Simulation summary

crystal & space group & system & functional & remark & result & lab value \\
\hline
InNi$_6$Sb & P-6m2, No. 187 & neutral Ni monovacancy (site 1 of 2), 24-atom cell, μ$_i$ = μ$_i$(pure element) & DFT (LDA) & doubtful: it includes the strain energy of another functional's geometry & ΔE$_f$ 1.00 eV & - \\
PtNi$_4$Pd$_4$ & I4/mmm, No. 139 & - & DFT (PBEsol) & - & C13 185.5 GPa; C33 267.2 GPa; C44 116.2 GPa; highest zone-center phonon frequency of the computed cell 233.6 cm⁻¹; maximum local spin moment 0.797 μB; ΔH$_{mix}$ relative to Pd$_4$Ni$_5$ (I4/mmm) and Pd$_4$Pt$_5$ (I4/mmm) -2.707 meV/atom & - \\
Sn$_3$Se$_4$ & R-3m, No. 166 & neutral O at an interstitial site, selenium-rich, 28 atoms/cell & r2SCAN+rVV10 & - & ΔE$_f$ -0.42 eV & - \\
Cu$_3$Co$_3$W$_2$ & R32, No. 155 & - & SevenNet-0 (machine-learned potential) & - & C44 59.25 GPa; highest zone-center phonon frequency of the computed cell 280.7 cm⁻¹; ν$_H$ 0.410; isotropic aggregate V$_P$ 4.449 km/s; v$_t$ (polycrystal) 1.738 km/s; θ$_D$ from elastic constants 252.5 K & - \\
Ga$_2$SeS & - & neutral Se-on-Ga antisite defect (next to 1 Ga, 1 S and 2 Se) in a sheet, 32 atoms per supercell & DFT (PBEsol) & doubtful & E$_{vac}$ − E$_{VBM}$ 5.46 eV & - \\
K2AgCuTe2 & P-6m2 & Pb substituting for Ag, 1 in 4 & DFT (r2SCAN) & doubtful: the moment doesn't fit the electron count, so bands are partly filled on this k-mesh & net μ$_{spin}$ per cell 0.778 μB; maximum local spin moment 0.228 μB & - \\
NiSi2 & Fm-3m & (311) surface, 9.8 Å film & optPBE-vdW & - & work function Φ 5.10 eV & NiSi2 (Fm-3m): work function = 5.03 eV \\
beta-TaNO & P21/c & - & DFT (r2SCAN) & - & average volume per atom 10.7 Å^3/atom & volume = 10.76 Å³/atom (diffraction) \\
YZnNiGe2 & I-4m2 & (100) surface, 4.0 Å film & SevenNet-l3i5 (machine-learned potential) & - & surface energy per unit area 0.96 J/m² & - \\
Al$_3$ZnSr$_2$ & Cm, No. 8 & - & PET-OMat-S (machine-learned potential) & - & B$_0$ 39 GPa & - \\
GaInHf$_4$N$_2$ & P-6m2, No. 187 & (11-20) slab, film thickness 4.8 Å & HISS & - & mean density of states in a window of roughly ±0.2 eV centred on E$_F$ 0.500 states/eV per atom & - \\
xenotime HoPO$_4$ & - & - & CHGNet 0.3.0 (machine-learned potential) & - & average volume per atom 12.1 Å^3/atom & volume = 11.86 Å³/atom (diffraction) \\
ZnPdPtSc & I-4m2, No. 119 & - & PET-OMAD-S (machine-learned potential) & - & modulus of rigidity (Hill average) 54.76 GPa; modulus of elasticity (Hill average) 146.4 GPa; C11 192.3 GPa; C12 121.5 GPa; C13 131.5 GPa; C33 192.4 GPa & - \\
Y2PdGa & P21/m & Cu substituting for Pd, 1 in 8 & DFT (r2SCAN) & - & mean density of states in a window of roughly ±0.4 eV centred on E$_F$ 0.624 states/eV per atom & - \\
SnAgSb & F-43m, No. 216 & (110) slab, film thickness 4.8 Å & HISS & - & computed bandgap 0.00 eV & - \\
LaYRu2Pb2Si2 & P-1 & - & HSEsol & - & mean density of states in a window of roughly ±0.4 eV centred on E$_F$ 0.292 states/eV per atom; ΔH$_{mix}$ relative to LaRuPbSi (P21/m) and YRuPbSi (P21/m) 7.849 meV/atom & - \\
Al$_2$Ga$_2$PAs$_3$ & Amm2, No. 38 & Al-site Cd (next to 2 As and 2 P), substitution level 1/8 & DFT (r2SCAN) & - & lattice parameter a 3.989 Å; lattice constant b 7.982 Å; lattice constant c 11.29 Å; doped-site bond distance d$_{avg}$, averaged over the 4 nearest neighbours 2.566 Å; change in cell volume per atom 1.242 % & - \\
Mo3Se3I & R-3 & neutral Se-on-I antisite, 28-atom cell & GFN1-xTB (tight binding) & - & mean density of states in a window of roughly ±0.4 eV centred on E$_F$ 1.123 states/eV per atom & - \\
KRuTeO6 & P312 & - & hybrid DFT (HSE06) & not the ground state & average volume per atom 15.6 Å^3/atom & - \\
YK$_2$O$_6$I & Fm-3m, No. 225 & - & DFT (r2SCAN) & - & heat of formation -1.91 eV/atom & - \\
InPdTi & P6$_3$/mmc, No. 194 & (10-10) slab, film thickness 12.0 Å & PET-OMAD-S (machine-learned potential) & - & surface energy per unit area 1.70 J/m² & - \\
Sc$_2$KCsTe$_4$ & C2/m, No. 12 & - & PET-OMat-S (machine-learned potential) & - & modulus of rigidity (Hill average) 16.56 GPa; modulus of elasticity (Hill average) 41.69 GPa; highest zone-center phonon frequency of the computed cell 232.1 cm⁻¹; ΔH$_{mix}$ relative to CsScTe$_2$ (P63/mmc) and KScTe$_2$ (P63/mmc) 9.129 meV/atom; ν$_H$ 0.259; isotropic aggregate V$_P$ 3.334 km/s & - \\
InCdSbS & R3m, No. 160 & (11-20) slab, film thickness 11.0 Å & DFT (PBEsol) & - & computed bandgap 0.83 eV & - \\
Al$_4$N$_2$PAs & P3m1, No. 156 & As-site C, substitution level 1/4 & r2SCAN+SOC & - & mean density of states in a window of roughly ±0.4 eV centred on E$_F$ 0.093 states/eV per atom & - \\
Sr2Au2Bi & P4/mbm & In substituting for Au, 1 in 12 & DFT (r2SCAN) & - & substitution energy 0.65 eV & - \\
GaPd$_4$La$_2$As$_3$ & C222, No. 21 & Pd-site Au (site 3 of 3), substitution level 1/12 & DFT (r2SCAN) & - & lattice parameter a 6.127 Å; lattice constant b 6.149 Å; lattice constant c 10.44 Å; doped-site bond distance d$_{avg}$, averaged over the 5 nearest neighbours 2.619 Å; change in cell volume per atom 0.812 % & - \\
Al$_3$Au$_4$Sr$_2$Ge & P-4m2, No. 115 & neutral Al-on-Ge antisite defect, 40-atom cell, μ$_i$ = μ$_i$(pure element) & AM05 & doubtful: it includes the strain energy of another functional's geometry & ΔE$_f$ -0.45 eV & - \\
Cu$_2$Sr$_3$Ge$_3$ & Cmcm, No. 63 & - & PET-OMat-S (machine-learned potential) & - & heat of formation -0.45 eV/atom & - \\
Ni$_3$PtO$_6$ & R3, No. 146 & Ni-site Co (site 3 of 3), substitution level 1/12 & DFT (PBEsol) & - & net μ$_{spin}$ per cell 1 μB; maximum local spin moment 1.292 μB & - \\
HfMoN2 & P312 & W substituting for Mo (site 1 of 3), 1 in 9 & optB88-vdW & - & mean density of states in a window of roughly ±0.4 eV centred on E$_F$ 0.334 states/eV per atom & - \\
CuAgCs$_2$Br$_6$ & I4/mmm, No. 139 & (100) slab, film thickness 3.7 Å & hybrid DFT (HSE06) & - & surface energy per unit area 0.11 J/m² & - \\
RbCaCl3 & P4/mbm & (101) surface, 8.7 Å film & LAK & doubtful: it includes the strain energy of another functional's geometry & surface energy per unit area 0.41 J/m² & - \\